Simulation summary

At the PBE level, hexagonal InCoNi (space group P63/mmc) shows a lattice parameter a of 4.345 angstrom, a unit-cell parameter c of 5.178 angstrom, a D_calc of 9.117 g/cc, a mean NN distance of 2.535 angstrom, a shortest In nearest-neighbour distance of 2.509 angstrom and a longest center-to-vertex distance in the In coordination polyhedron of 2.823 angstrom.
At the PBEsol level, trigonal VTaN2 (space group P3m1) shows a lattice parameter a of 3.059 angstrom, a unit-cell parameter c of 5.727 angstrom, a D_calc of 9.299 g/cc, a mean NN distance of 1.894 angstrom, a shortest Ta nearest-neighbour distance of 1.993 angstrom and a longest center-to-vertex distance in the Ta coordination polyhedron of 2.105 angstrom.
According to r2SCAN, orthorhombic silicon dioxide (space group C2221) has a lattice parameter a of 4.942 angstrom, a b-axis length of 8.844 angstrom, a unit-cell parameter c of 8.206 angstrom, a D_calc of 2.225 g/cc, a mean NN distance of 1.607 angstrom and a shortest O nearest-neighbour distance of 1.602 angstrom. Measurements on it find a = 5.034, b = 8.755, c = 8.212 Å (diffraction, on the paper's own axes) and a density of 2.26 g/cm³ (α-tridymite).
According to PBEsol, monoclinic W2Zn3Mg3N8 (space group Pm) (+1.5% biaxial strain in the (001) plane) has a lattice parameter a of 5.346 angstrom, a b-axis length of 6.722 angstrom, a unit-cell parameter c of 5.650 angstrom, a D_calc of 6.124 g/cc, a mean NN distance of 1.944 angstrom and a shortest Mg nearest-neighbour distance of 2.062 angstrom.